Q: What does PBEsol+SOC give for MnCN2 (space group R-3m)?
A: The largest local magnetic moment (spin contribution) is 4.295 Bohr magnetons and the highest atom-resolved orbital moment mL in absolute value is 0.001 Bohr magnetons.

Q: What does DFT (PBEsol) give for wolframite-type NiMoO₄ (at a pressure of 10 GPa)?
A: The largest local magnetic moment (spin contribution) is 1.407 Bohr magnetons.
In experiments on NiMoO4 (C2/m) at ambient pressure, the ordered moment is 1.45 μB (for Ni, 1.5 K, neutron powder diffraction).

Task: estimate the HSE06 hybrid DFT result for Cu₂CrSiSe₄ (space group Pmn2₁).
Answer: largest local magnetic moment (spin contribution) 3.650 Bohr magnetons

Q: What does HSE06 hybrid DFT give for magnesium vanadium oxide (Mg₂VO₃) (space group Immm) (uniaxial strain ∥ [010]: +2%, transverse dimensions constant)?
A: The largest local magnetic moment (spin contribution) is 2.590 Bohr magnetons, the strain energy Es is 3.669 meV atom⁻¹ and the uniaxial stress σ (positive in tension) is 6.253 GPa.

Task: estimate the PBEsol+SOC result for fergusonite GdTaO₄ (space group C2/c).
Answer: largest local magnetic moment (spin contribution) 6.743 Bohr magnetons and highest atom-resolved orbital moment mL in absolute value 0.015 Bohr magnetons

Task: estimate the PBE0 result for layered LiCrO₂ (collinear AFM, moments changing sign from one (0001) plane to the next).
Answer: largest local magnetic moment (spin contribution) 2.891 Bohr magnetons
Measurements on LiCrO2 (R-3m) find an ordered moment of 2.68 μB (for Cr, neutron diffraction).

Task: estimate the DFT (PBEsol) result for nickel titanium oxide (NiTiO₃) (space group R32) (R32 ordering, 88% unlike pairs) (remark: not the ground state).
Answer: largest local magnetic moment (spin contribution) 1.492 Bohr magnetons
Experimentally, NiTiO3 (R-3) has an ordered moment of 2.25 μB (for Ni).

Task: estimate the r2SCAN+rVV10 result for C₁₀H₂₂MnN₄O₁₆P₄ (space group P1̄) (at a pressure of 2.5 GPa).
Answer: largest local magnetic moment (spin contribution) 4.366 Bohr magnetons

Q: What does HSE06 hybrid DFT give for Ca2MnO3 (space group Immm) (+1.2% uniaxial strain along [010])?
A: The largest local magnetic moment (spin contribution) is 4.559 Bohr magnetons.

Task: estimate the rev-vdW-DF2 result for NbV₂S₂Se₄ (space group P3m1) (collinear AFM, moments changing sign from one (112̄0) plane to the next).
Answer: largest local magnetic moment (spin contribution) 0.000 Bohr magnetons

Task: estimate the B3PW91 result for GdSCl (space group P4/nmm).
Answer: largest local magnetic moment (spin contribution) 6.854 Bohr magnetons

Q: What does HSE06 hybrid DFT give for sodium iridium fluoride (Na₂IrF₆) (space group P3̄1m) (under biaxial strain of -0.5% in the (0001) plane)?
A: The largest local magnetic moment (spin contribution) is 0.633 Bohr magnetons, the strain energy Es is 0.129 meV atom⁻¹ and the mean biaxial stress (tension positive) is -0.316 GPa.

Q: What does DFT (PBEsol) give for defect chalcopyrite MnGa₂Se₄ (uniaxial strain ∥ [001]: +1%, transverse dimensions constant)?
A: The largest local magnetic moment (spin contribution) is 4.066 Bohr magnetons, the 50th-percentile optical transition energy is 4.372 eV, the strain energy Es is 0.280 meV atom⁻¹ and the uniaxial stress σ (positive in tension) is 0.583 GPa.
In the lab, unstrained MnGa2Se4 (I-4) shows an ordered moment of 4.8 μB (for Mn, neutron powder diffraction at 4.2 and 3 K).

Task: estimate the mBJ result for Sr2Cu2Cr2TeS5 (space group Pm).
Answer: largest local magnetic moment (spin contribution) 2.803 Bohr magnetons

Q: What does r2SCAN+rVV10 give for C₁₀H₁₄FeN₄O₁₂ (space group P1̄) (at a pressure of 4 GPa)?
A: The largest local magnetic moment (spin contribution) is 3.631 Bohr magnetons.

Task: estimate the DFT (PBEsol) result for Ba2Fe2O5 (space group P4/mmm) (spins up-up-down-down).
Answer: largest local magnetic moment (spin contribution) 3.092 Bohr magnetons and electronic density of states near the Fermi level (within about 0.4 eV) 0.467 states/eV per atom
Experimentally, BaFeO2.5 (monoclinic vacancy-ordered perovskite, P21/c) has an ordered moment of 4.2 μB (for Fe, 300 K, neutron powder diffraction).

Task: estimate the DFT (PBEsol) result for Sc2MnTeO8 (space group Cmmm) (spins alternating (001) planes).
Answer: largest local magnetic moment (spin contribution) 2.722 Bohr magnetons, 50th-percentile optical transition energy 5.552 eV and energy relative to the FM-initialized state -1.95 meV per Mn atom

Task: estimate the HSE06 hybrid DFT result for Pb₂CoTeO₆ (space group R3̄) ([0001] axis strained uniaxially by +3.6%).
Answer: largest local magnetic moment (spin contribution) 2.751 Bohr magnetons, strain energy Es 7.655 meV atom⁻¹ and uniaxial stress σ (positive in tension) 5.045 GPa
When unstrained Pb2CoTeO6 (monoclinic ordered double perovskite, P21/c) is measured, the ordered moment is 2.43 μB (for Co, 5 K, neutron powder diffraction).

Q: What does SOGGA11 give for Cu₂MnGeS₄ (space group I4̄2m)?
A: The largest local magnetic moment (spin contribution) is 4.212 Bohr magnetons.
In experiments on Cu2MnGeS4 (Pmn21), the ordered moment is 4.3 μB (for Mn, neutron diffraction).

Q: What does vdW-DF-C09 give for rubidium titanium selenide (RbTiSe₂) (space group C2/c)?
A: The largest local magnetic moment (spin contribution) is 0.954 Bohr magnetons.

Task: estimate the DFT (PBEsol) result for manganese silicide (Mn₃Si₄) (space group I4/mmm) (collinear AFM, moments changing sign from one (100) plane to the next) (remark: doubtful).
Answer: largest local magnetic moment (spin contribution) 0.005 Bohr magnetons

Task: estimate the r2SCAN meta-GGA result for strontium cobalt palladium oxide (SrCoPdO₆) (space group P3̄1m).
Answer: largest local magnetic moment (spin contribution) 1.143 Bohr magnetons

Q: What does DFT-LDA give for sodium lithium iridium oxide (Na₂Li₂IrO₄) (space group C2/m)?
A: The largest local magnetic moment (spin contribution) is 0.481 Bohr magnetons.

Q: What does LC-ωPBE give for GdCdAsO (space group P4/nmm)?
A: The largest local magnetic moment (spin contribution) is 6.812 Bohr magnetons.